DFT results

compound  space group  case  theory  mean atomic volume [Å^3/atom]  measured
FeGeOsO6  P312  -  r²SCAN+U  10.3  -
monosilane  I-43m  -  r²SCAN+D3  13.2  -
CdCsSbTe2S  Cmc21  -  r²SCAN+rVV10  34.1  -
Mn2ReCrH2  C2/m  -  DFT-PBE  8.7  -
cobalt oxide hydroxide  R3m  spin polarisation off  DFT-r2SCAN  7.7  CoO(OH) (P63/mmc): volume 7.77 Å³/atom (diffraction)
IrLi6RbO6  R-3m  -  DFT-r2SCAN  10.0  -
FeCuKS2  I-4m2  -  DFT-r2SCAN  19.8  -
BiK2Cs  Fm-3m  -  DFT-r2SCAN  42.4  -
CsIrSe2  P63/mmc  -  DFT-PBE  26.3  -
NaSbF6  R-3  -  DFT-r2SCAN  15.2  NaSbF6 (Fm-3m): volume 17.13 Å³/atom (diffraction)
CoTa3B6  Pmmn  -  DFT-PBE  9.4  -
VMnF8  P21  -  r²SCAN+U+rVV10  13.8  -
Al2Be18SiC11  P-3m1  -  DFT-r2SCAN  7.5  -
EuH2B2O5  Cm  -  DFT-r2SCAN  10.0  -
Pb2OF2  P42/nmc  -  DFT-r2SCAN  19.2  volume 19.02 Å³/atom (diffraction)
Th3Sm2O9  I-4m2  -  DFT-r2SCAN  15.5  -
VLaLi2N3  C2/m  -  r²SCAN+rVV10  13.1  -
FeHF3(HF2)  Cc  -  r²SCAN+U  12.6  -
Ni2AuIn4Ga  R-3m  -  DFT-r2SCAN  18.8  -
InTiB  P63/mmc  -  DFT-r2SCAN  14.6  -
ZnBa4S5  C2/m  -  DFT-r2SCAN  29.6  -
MnAg2Cl4  P-3m1  -  r²SCAN+U+rVV10  23.7  -
PtMg2Ge  P63/mmc  -  r²SCAN+rVV10  17.7  -
CuTeSeCl  P21/c  -  r²SCAN+D4  25.3  -
NiK2O3  Cmcm  -  r²SCAN+U  14.7  -
LaSn2IBr6  P21  -  r²SCAN+rVV10  32.5  -
Co3NiBeLiO8  R3m  spin polarisation off  r²SCAN+U  8.5  -
cubic antiperovskite BiCa3N  -  -  DFT-PBE  23.7  volume 23.36 Å³/atom (diffraction)
Al2NiCo  P4/mmm  -  DFT-r2SCAN  11.7  -
NiCa2N2  I4/mmm  -  DFT-PBE  15.5  volume 15.56 Å³/atom (297 K, diffraction)
LaAu2Bi  P63/mmc  -  DFT-r2SCAN  25.4  -
SrCsSb  P4/nmm  -  DFT-r2SCAN  48.4  -